Calculated properties

formula	symmetry	theory	volume [Å³/atom]	measured
CuMg30BSe32	Cm	HSEsol	25	-
Bi₃Sr₈SbTe₂	Pm	r²SCAN+rVV10	40	-
Ta₃CsTeSe₂S₃	Amm2	r2SCAN	29	-
BiHf₄Mg₃₂N₃	P3̄m1	r2SCAN	21	-
RhIn₃O₆	Ia3̄	r2SCAN	12	-
CaMoO₄ (calcium molybdenum oxide)	Pbcn	r2SCAN	13	CaMoO4 (I41/a): volume = 12.98 Å³/atom (diffraction)
Ta₂Al₂KRbO₆F₆	Imm2	r2SCAN	14	-
In₃Sc₅Mg₄S₁₆	R3̄m	r²SCAN+rVV10	22	-